HSE06+D3(BJ) predicts that the yttrium aluminum hafnium nitride YAl3Hf2N4 (Cm, no. 8) has a formation energy from the elements of -1.13 eV atom⁻¹.
DFT-PBEsol predicts that the yttrium silver tin sulfide YAgSn2S4 (P2/m, no. 10) (uniaxially strained by -1% along [001]) has a wavenumber of the lowest-lying optical phonon at the Brillouin zone centre (negative if imaginary) of -25.53 cm-1.
DFT-PBEsol predicts that ordered LiLuS0.5Te1.5 (C2, no. 5) has a Voigt–Reuss–Hill shear modulus of 5.89 GPa, a VRH Young's modulus of 16.45 GPa, a Poisson's ratio (Voigt–Reuss–Hill average) of 0.395, a longitudinal wave velocity of the polycrystalline aggregate of 2.571 km s⁻¹ and a polycrystalline shear wave velocity of 1.071 km s⁻¹.
PBEsol+SOC gives ordered MoS0.5SeTe0.5 (P3m1, no. 156) (lattice fixed to that of Hf2SSe2Te) a magnetization M of 0.00 Bohr magnetons per atom.
DFT-PBEsol predicts that intermetallic Ti2NbNi (Cmmm, no. 65) (remark: doubtful: it relaxed to a cell whose proportions differ from the given one's by over 8%) has an atomic volume of 14.9 Å3/atom.
DFT (r2SCAN) predicts that IrRuO4 (Cmmm) (1 + 1 superlattice) has a formation energy from the elements of -1.08 eV atom⁻¹.
DFT-PBEsol gives ordered Ba0.5Ca0.5 (Pm-3m, no. 221) a N(E) within ~0.2 eV of E_F of 1.693 states/eV per atom, an average Fermi velocity of 2.475 10⁵ m/s, a Voigt–Reuss–Hill shear modulus of 5.79 GPa, a VRH Young's modulus of 15.00 GPa, a c11 of 14.40 GPa and a c12 of 11.17 GPa.
AFQMC predicts that the rubidium tin hydride RbSnH (P2_1/m, no. 11) has an E_coh per atom of 2.429 eV atom⁻¹.
DFT (r2SCAN) predicts that Br2 Cl3 I1 Na2 S1 (Fmm2, no. 42) has a crystal density of 2.878 g/cm^3, a ⟨d_NN⟩ of 2.544 Å, a length of lattice vector a of 9.690 Å, a b-axis length of 10.07 Å, a c lattice constant of 11.15 Å and an average distance from the Na site to its 12 nearest neighbors of 3.646 Å.
SOGGA11 gives ordered VGe0.5Sn0.5 (Pmm2, no. 25) an atomic volume of 20.2 Å3/atom.
DFT (r2SCAN) gives MgZn5S2Se4 (Cm) (-1% uniaxial strain along [001]) a static dielectric constant κ of 8.6.
hybrid DFT (HSE06) gives intermetallic TiCuGa2 (P4/mmm, no. 123) a wavenumber of the lowest-lying optical phonon at the Brillouin zone centre (negative if imaginary) of 128.8 cm-1.
DFT-PBEsol predicts that Ba1 O3 P1 (Fm-3m, no. 225) (remark: without LO-TO splitting) has a highest-frequency Γ mode without LO–TO splitting of 602 cm-1.
DFT-PBEsol gives In1 Lu1 O8 Sb2 (Cm, no. 8) an electron band mass of 0.32 m0.
DFT-PBEsol gives the yttrium palladium nitride Y2PdN2 (I4/mmm, no. 139) a formation energy from the elements of -1.49 eV atom⁻¹.
DFT (r2SCAN) gives Al7 As2 Sb5 (R3m, no. 160) (uniaxially strained by -1% along [11-20]) (remark: without LO-TO splitting) a highest-frequency Γ mode without LO–TO splitting of 367 cm-1.
optPBE-vdW gives the tantalum phosphide Ta2P3 (P-6m2, no. 187) (lattice fixed to that of Mo2P3) a N(E) within ~0.2 eV of E_F of 0.616 states/eV per atom.
DFT (r2SCAN) gives the rubidium potassium thallium chloride RbK2TlCl4 (P2/m, no. 10) a calculated band gap E_g of 4.58 eV.
As measured, unstrained Bi2Se3 (R-3m) has a volume of 28.38 Å³/atom (diffraction). DFT (LDA) predicts that rhombohedral dibismuth triselenide (R-3m, no. 166) (uniaxially strained by -3% along [0001]) has an atomic volume of 26.9 Å3/atom.
DFT-PBEsol gives intermetallic TiPt2Ni (P4/mmm, no. 123) an atomic volume of 13.7 Å3/atom.
DFT (r2SCAN) gives Cs6H4IBr (C2/m) a crystal density of 3.548 g/cm^3, a ⟨d_NN⟩ of 3.312 Å, a length of lattice vector a of 25.05 Å, a b-axis length of 4.802 Å, a c lattice constant of 8.313 Å and a lattice angle β of the conventional cell of 109.3 °.
DFT (r2SCAN) gives the strontium magnesium gold silicide SrMgAu2Si2 (P-3m1, no. 164) (remark: without LO-TO splitting) a highest-frequency Γ mode without LO–TO splitting of 275 cm-1.
AM05 predicts that ordered Ba0.5Sr0.25Ca0.25 (Cmmm, no. 65) has a wavenumber of the lowest-lying optical phonon at the Brillouin zone centre (negative if imaginary) of 31.24 cm-1.
hybrid DFT (HSE06) gives the zinc cadmium tin oxide ZnCdSn3O8 (Cm, no. 8) (remark: doubtful) a hole effective mass (harmonic mean over directions) of 2.282 m0.
PET-MAD-S 1.6 (machine-learned potential) gives strontium monotelluride (SrTe) (P6_3/mmc, no. 194) a wavenumber of the lowest-lying optical phonon at the Brillouin zone centre (negative if imaginary) of 80.40 cm-1.
r²SCAN+SOC gives intermetallic Ir2Pt (Immm, no. 71) an atomic volume of 14.6 Å3/atom.
hybrid DFT (HSE06) gives the tantalum niobium silicide Ta2NbSi2 (P4/mbm, no. 127) a wavenumber of the lowest-lying optical phonon at the Brillouin zone centre (negative if imaginary) of 65.48 cm-1.
N12 predicts that the sodium thallium indium bromide Na2TlInBr4 (P2/m, no. 10) (uniaxially strained by -3% along [100]) has an atomic volume of 31.1 Å3/atom.
MS2 gives the ruthenium palladium silicide Ru5PdSi4 (P4/mmm, no. 123) a N(E) within ~0.2 eV of E_F of 0.648 states/eV per atom.
evGW0@r²SCAN gives Ca2 Li1 P1 Se1 (P4/mmm, no. 123) (-4.5% (001) biaxial strain, out-of-plane dimension fixed) a calculated band gap E_g of 2.85 eV.
HSE12 predicts that the rubidium lithium bismuth antimonide Rb4Li2BiSb (Amm2, no. 38) (+3% [001] uniaxial strain, lateral dimensions fixed) (remark: without LO-TO splitting) has a highest-frequency Γ mode without LO–TO splitting of 409 cm-1.
AM05 predicts that MgZnHg2O4 (P-1) has a formation energy from the elements of -1.20 eV atom⁻¹.